Computed values

1. AlZnLiO3 (C2/m): HSE06 atomic volume 9 Å^3/atom
2. CrHfB4 (Cmmm): r²SCAN atomic volume 9 Å^3/atom
3. SrCaI2F2 (P4mm): r²SCAN+rVV10 atomic volume 25 Å^3/atom
4. BaS2H2 (P-1): r²SCAN+rVV10 atomic volume 23 Å^3/atom
5. OsTcTaZr (F-43m): r²SCAN atomic volume 17 Å^3/atom
6. Cu5Zn2Ga (I4/mmm): r²SCAN atomic volume 12 Å^3/atom
7. In2Tl2Te3 (R-3m), spin-restricted: r²SCAN+rVV10 atomic volume 36 Å^3/atom
8. Ag3PO4 (Pmn21): r²SCAN+rVV10 atomic volume 13 Å^3/atom; vs measured: Ag3PO4 (P-43n): volume = 13.68 Å³/atom (diffraction)
9. SnHg3F6 (P21/c): r²SCAN atomic volume 20 Å^3/atom
10. Al11Re2W2 (P-1): r²SCAN atomic volume 15 Å^3/atom
11. UBa3O6 (R-3): r²SCAN atomic volume 20 Å^3/atom
12. PbIrRbH6 (P63mc): r²SCAN atomic volume 14 Å^3/atom
13. Pb2Rh4MgSc (R-3m): r²SCAN atomic volume 17 Å^3/atom
14. InGeTe3 (P-31m): r²SCAN+rVV10 atomic volume 32 Å^3/atom
15. Cd3Pd2Y (P6/mmm): PBE atomic volume 21 Å^3/atom
16. SrB2S4 (I422): r²SCAN atomic volume 20 Å^3/atom; vs measured: SrB2S4 (R-3): volume = 21.93 Å³/atom (diffraction)